DFT results

MACE-MPA-0 (machine-learned potential) gives orthorhombic hafnium zirconium niobium nitride (HfZrNbN₃) [Imm2] a Hill shear modulus of 98.73 GPa, a VRH-averaged elastic modulus E of 264.1 GPa and a Poisson's ratio (Hill) of 0.337.
DFT (r2SCAN) predicts that cubic Ge7 Si1 [P4̄3m] (remark: doubtful: it includes the strain energy of another functional's geometry) has a heat of formation of 0.01 eV per atom.
PW91 predicts that the (101̄0) hexagonal close-packed Al surface (slab thickness = 14.8 Å) has a work function of 4.46 eV. In the lab, Al (Fm-3m) shows a work function of 4.41 eV.
DFT-LDA gives the Re_Mo defect (site 2 of 2) in hexagonal tungsten molybdenum sulfide (WMo₃S₈) [P6̄m2] (1 out of 12) (remark: doubtful) a total spin magnetic moment of the cell of 0.479 Bohr magnetons and a highest spin moment of any atom of 0.138 Bohr magnetons.
DFT (PBEsol) gives orthorhombic indium sulfide (InS) [Pnnm] a calculated widest DOS gap near the Fermi level EF of 0.811 eV and a calculated energy gap between occupied and unoccupied states of 0.811 eV. In the lab, it shows a band gap of 1.9 eV (single crystal, 300 K, optical measurements).
MACE-MPA-0 (machine-learned potential) gives HfTiN2 [Pmmn] a heat of formation of -1.79 eV per atom.
PET-OMat-S (machine-learned potential) gives hexagonal Ni₂HgPb intermetallic [P6̄m2] a heat of formation of 0.10 eV per atom.
DFT (r2SCAN) predicts that a 2D sheet of Bi1 Ge1 Sb1 Se4 has a lattice parameter along the a axis of 4.025 Å, a mean nearest-neighbour distance of 2.790 Å, a thickness d from the bottommost to the topmost atom of 10.69 Å and an average distance from Sb to its 6 nearest neighbors of 2.892 Å.
DFT (PBE) predicts that the Sn_S (q = 0) defect in rhombohedral Ge2 S1 Se3 Sn2 [R3m] (cell size N_atoms = 32) has a calculated energy gap between occupied and unoccupied states of 0.000 eV.
PET-MAD-S 1.6 (machine-learned potential) gives t-Te a mean atomic volume of 36.5 Å³ per atom. In the lab, it shows a volume of 34.00 Å³/atom (diffraction).
DFT (PBEsol) gives the (112̄0) surface of trigonal indium aluminum nitride (In₃AlN₄) [P3m1] (slab thickness = 5.1 Å) a valence band maximum below the vacuum level of 5.18 eV.
DFT (r2SCAN) predicts that the (110) surface of orthorhombic ThCoGa₄ intermetallic [Cmcm] (slab thickness = 4.0 Å) has a work function of 3.87 eV.